Computed values

Crystal & Symmetry & System & Method & Remark & Result & experiment \\
\hline
trigonal V$_{3}$Mo$_{3}$Te$_{2}$Se$_{10}$ & P31m, No. 157 & - & DFT (r2SCAN) & - & mean atomic volume 22.7 Å^3/atom & - \\
BaCu2O4 & I41/a & - & DD-r2SCANH with spin-orbit coupling & - & DD-r2SCANH minimum direct gap minus fundamental gap 0.01 eV & - \\
tetragonal Ca$_{2}$HfRh$_{4}$Al & I4/mmm, No. 139 & - & DFT (r2SCAN) & - & mean atomic volume 17.3 Å^3/atom & - \\
La2MoO6 & I41/acd & - & hybrid DFT (HSE06) & - & calculated E$_{g}$^dir 4.14 eV; calculated E$_{gap}$ with SO coupling 4.00 eV & optical gap 3.65 eV (at an unstated temperature, by reflection spectroscopy, on a powder) \\
trigonal SrBeBiH & P3m1, No. 156 & - & DFT (r2SCAN) & - & calculated density 6.29 g cm⁻³; signed distance to the hull of all other phases (positive above) -8 meV per atom; E$_{coh}$ 3.14 eV per atom & - \\
brannerite-type magnesium metavanadate & - & - & DFT (r2SCAN) & - & mean atomic volume 11.2 Å^3/atom & volume 11.28 Å³/atom (diffraction) \\
monoclinic Cs$_{24}$O$_{7}$Te$_{4}$ & Pm, No. 6 & - & r2SCAN+rVV10 & - & mean atomic volume 47.4 Å^3/atom & - \\
HfB2O5 & C2/c & - & hybrid DFT (HSE06) & - & calculated band gap E$_{g}$ 6.56 eV & - \\
orthorhombic Sc$_{2}$NiGa$_{2}$ & Amm2, No. 38 & - & DFT (r2SCAN) & - & rigidity modulus 49 GPa; elastic modulus (E) 126 GPa & - \\
BaLaPd4Si4 & P4/mmm & (103) surface & DFT (r2SCAN) & - & surface energy per unit area 0.96 J m-2 & - \\
tetragonal ScTi$_{4}$C$_{5}$(001) surface & I4/m, No. 87 & - & DFT (r2SCAN) & - & work function Φ 4.69 eV & - \\
monoclinic Zn$_{19}$Zr$_{19}$NbN$_{40}$ & Cm, No. 8 & - & DFT (r2SCAN) & - & magnetization M 0.00 μB/atom & - \\
Zn2VF6 & P42/mnm & - & r2SCAN+U & - & bulk modulus B 114 GPa & - \\
Ta5Au4C3 & R-3m & (0001) surface & DFT (r2SCAN) & - & E$_{ad}$ of O using r²SCAN 1.93 eV & - \\
triclinic Hf$_{9}$N$_{10}$ & P$\bar{1}$, No. 2 & - & DFT (r2SCAN) & - & magnetization M 0.00 μB/atom & - \\
monoclinic MnAl$_{7}$Nb$_{8}$O$_{31}$F & Pm, No. 6 & - & DFT (r2SCAN) & - & calculated density 4.33 g cm⁻³; signed distance to the hull of all other phases (positive above) 27 meV per atom & - \\
tetragonal Zn$_{2}$SnSiAs$_{4}$ & I$\bar{4}$, No. 82 & - & r2SCANh & - & calculated E$_{g}$^dir 1.51 eV; calculated E$_{gap}$ with SO coupling 1.40 eV; calculated density 5.16 g cm⁻³; signed distance to the hull of all other phases (positive above) 7 meV per atom & - \\
tetragonal RbBaTaNb$_{4}$O$_{9}$ & P4mm, No. 99 & - & DFT (r2SCAN) & - & bulk modulus B 198 GPa & - \\
orthorhombic Zn$_{4}$BeO$_{5}$ & Cmc2$_{1}$, No. 36 & - & hybrid DFT (HSE06) & - & mean atomic volume 10.7 Å^3/atom & - \\
Ta2Nb2Si2C3 & P63/mmc & - & DFT (r2SCAN) & - & magnetization M 0.00 μB/atom & - \\
hexagonal Lu$_{4}$Ni$_{3}$Si$_{3}$I & P$\bar{6}$m2, No. 187 & - & DFT (r2SCAN) & - & rigidity modulus 39 GPa; elastic modulus (E) 101 GPa & - \\
tetragonal barium cyanamide(112) surface & - & - & DFT (r2SCAN) & - & ionisation energy 3.84 eV & - \\
orthorhombic YbPtGaAl & Pnma, No. 62 & - & DFT (r2SCAN) & - & magnetization M 0.00 μB/atom & - \\
monoclinic Sc$_{5}$Re$_{2}$O$_{12}$ & C2/m, No. 12 & - & DFT (r2SCAN) & - & bulk modulus B 172 GPa & - \\
orthorhombic NiSnF$_{8}$ & Imm2, No. 44 & - & hybrid DFT (HSE06) & - & calculated band gap E$_{g}$ 2.46 eV & - \\
CuTiTaO5 & Pnma & - & DFT (r2SCAN) & - & bulk modulus B 114 GPa & - \\
monoclinic Tl$_{2}$HfO$_{3}$(001) surface & P2$_{1}$, No. 4 & - & r2SCAN+rVV10 & - & ionisation energy 5.11 eV & - \\
monoclinic In$_{15}$MoO$_{24}$ & C2, No. 5 & - & DFT (r2SCAN) & the magnetic order is undecided & maximum local moment m$_{max}$ 1.33 Bohr magnetons; magnetisation μ$_{0M}$ 0.00 T; absolute value of the spin polarization at E$_{F}$ 0.00 %; energy of the lowest non-ferromagnetic order relative to the ferromagnetic state -2 meV per magnetic atom & - \\
Ba2AcSF5 & P4/nmm & - & DFT (r2SCAN) & - & rigidity modulus 32 GPa; elastic modulus (E) 83 GPa & - \\
orthorhombic IrN$_{3}$F$_{2}$ & Fdd2, No. 43 & - & r2SCAN+rVV10 & - & E$_{form}$ -0.68 eV per atom & - \\
α-lithium aluminate & - & fluorine at the oxygen position & the study of a defect in HSE06 (on r2SCAN's structures) & - & HSE06 dopant donor ionization energy E$_{C}$ − E$_{D}$ 1.64 eV; acceptor transition level of the defect above the valence band maximum (HSE06) 6.77 eV; deepest defect level from the nearest band edge (HSE06) 1.64 eV & - \\
orthorhombic RhAsSe & Pna2$_{1}$, No. 33 & - & r2SCAN+rVV10 & - & magnetization M 0.00 μB/atom & - \\